| crystal | space group | system | experimental value | theory | calculated E_g [eV] |
|---|---|---|---|---|---|
| Nb7Sn | I4/mmm | (110) in-plane biaxial strain of +1.2% | - | HSE | 0.00 |
| orthorhombic NiGe | Pnma | - | - | vdW-DF2 | 0.00 |
| Cd2SSe | P3m1 | [11-20], [1-100] shear strain component = +1.12% | - | GGA-PBEsol | 0.60 |
| Mn5Ni | P63/mmc | - | - | BLYP | 0.00 |
| C6H10S2 | P21/c | (001) in-plane biaxial strain of +0.75% | - | HISS | 5.34 |
| Cs2PdS2 | Cmc21 | (100) in-plane biaxial strain of -2.4% | - | evGW0@r²SCAN | 2.69 |
| ZrTi2Pt2NiGe3 | P1 | P1 ordering, 56% unlike pairs | - | HSE | 1.11 |
| ε-Co | P4132 | (110) in-plane biaxial strain of -3% | unstrained Co (P63/mmc): band gap = 0 eV (a metal, no gap) | HSE | 0.00 |
| Co2Pt2Ni3Al7 | P4/mmm | on the lattice of Ir2Pt2Ni3Al7 | - | HSE | 0.00 |
| MnNi3Pd | I4mm | - | - | PBEsol+DMFT | 0.00 |
| NbGeO4 | I-4 | - | - | PBEsol+DMFT | 0.00 |
| RbNaBi2Ti4O12 | Amm2 | - | - | mBEEF | 3.06 |
| In5AuSb6 | C222 | - | - | HSE | 0.00 |
| LiRuSe3 | R-3 | - | - | vdW-DF | 0.00 |
| Cd5OTe4 | I-4m2 | -3.6% axial strain along [001] at fixed cross-section | - | HSE | 1.39 |
| PrTeCl | P4/nmm | - | - | LC-ωPBE | 5.14 |
| NbW2Mo8 | C2/m | +2.4% biaxial strain in the (001) plane | - | GGA-PBEsol | 0.00 |
| SrLa2SnO6 | R3 | (0001) in-plane biaxial strain of +2% | - | GGA-PBEsol | 3.28 |
| CrAl | P4/nmm | - | - | SCAN+rVV10 | 0.00 |
| GaAlSe2 | P-6m2 | (0001) in-plane biaxial strain of -2% | - | r²SCAN+D3(BJ) | 1.59 |
| KRb3Li4Te4 | I4mm | -1.5% biaxial strain parallel to (001), zero out-of-plane strain | - | HISS | 3.52 |
| Hf2TaV3C4 | P-3m1 | fixed Ti2TaV3C4 cell | - | HSE | 0.00 |
| ZnHfN2 | P3m1 | - | - | B3PW91 | 3.76 |
| P8Te9 | R-3m | - | - | r²SCAN+D3(BJ) | 0.00 |
| Pt5Ni | P4/mmm | AFM, alternating (001) planes | - | HSE | 0.00 |
| GeSeTe | - | two-dimensional crystal, in-plane ε_xx = ε_yy = +0.5% | - | WC | 0.00 |
| TaNbWMo | Imm2 | - | - | rVV10 | 0.00 |
| ZrSeTe | P63mc | - | - | rev-vdW-DF2 | 0.00 |
| YTaPb | P4/nmm | on the lattice of YTaGe | - | HSE | 0.00 |
| In6GaP2Sb5 | R3m | pressure: 3 GPa | - | HSE | 0.00 |
| CI3F | Pnma | at 4.5 GPa | - | HSE06+D3(BJ) | 2.54 |
| Au5Zn4Ge | P4/mmm | pressure: 4 GPa | - | HSE | 0.00 |